First-principles data

Crystal, Symmetry, experimental value, Functional, Remark, Result
monoclinic CeTi₂O₆, "C2/m, no. 12", "formation enthalpy -2949 kJ/mol (298 K, oxide melt drop solution calorimetry)", r²SCAN+rVV10, -, enthalpy of formation -3.50 eV per atom
orthorhombic Pb₃MgNb₂O₉, "Cmmm, no. 65", -, DFT (r2SCAN), without LO-TO splitting, highest-frequency Γ mode without LO–TO splitting 818 cm-1
monoclinic Zr₅Ti₉S₂₈, "P2/m, no. 10", -, r²SCAN+rVV10, -, magnetic moment per atom 0.00 Bohr magnetons per atom
beta-Ga2O3, C2/m, "smallest direct gap 4.9 eV (β, ARPES), density 5.88 g/cm³ (beta)", hybrid DFT (HSE06), -, calculated smallest direct gap 4.17 eV; crystal density 5.91 g/cm3; E_compound − E_competing phases -320 meV per atom
tetragonal Ba₃Pt₂, "P4/mbm, no. 127", -, DFT (r2SCAN), -, enthalpy of formation -0.72 eV per atom
tetragonal Hg₃I, "I4/mmm, no. 139", -, r²SCAN+rVV10, -, crystal density 9.86 g/cm3; E_compound − E_competing phases 74 meV per atom; cohesive energy of the solid 0.99 eV per atom; DOS at the Fermi level 0.07 per eV per atom
tetragonal KSn₂Br₅, "I4/mcm, no. 140", -, hybrid DFT (HSE06), -, calculated Eg 2.98 eV
LuMgRh2, Fm-3m, -, "r²SCAN+rVV10, for the best-conducting or the mean polarisation", -, energy of the first plasmon for the polarisation of highest conductivity or averaged over polarisations 12.06 eV
monoclinic Sc₂(CN₂)₃, "C2/m, no. 12", -, DFT (r2SCAN), without LO-TO splitting, highest-frequency Γ mode without LO–TO splitting 2085 cm-1
hexagonal LiPt₃, "P6̄m2, no. 187", -, DFT (r2SCAN), the magnetic order is undecided, magnetic moment per atom 0.00 Bohr magnetons per atom
tetragonal Zr₂Pd, "I4/mcm, no. 140", -, DFT (r2SCAN), -, magnetic moment per atom 0.00 Bohr magnetons per atom
HfGeO4, I41/a, -, DFT (r2SCAN), -, enthalpy of formation -2.84 eV per atom
orthorhombic K₂TeS₂, "Imm2, no. 44", -, hybrid DFT (HSE06), -, calculated Eg 1.66 eV
NiBeSi, F-43m, -, DFT (r2SCAN), -, electron-phonon resistivity at 300 K 16.2 micro-ohm cm
B4 ZnO, -, bulk modulus 142.4 GPa (wurtzite), DFT (r2SCAN), -, bulk modulus 150 GPa
PdGeS3, C2/m, -, hybrid DFT (HSE06), -, calculated Eg 2.68 eV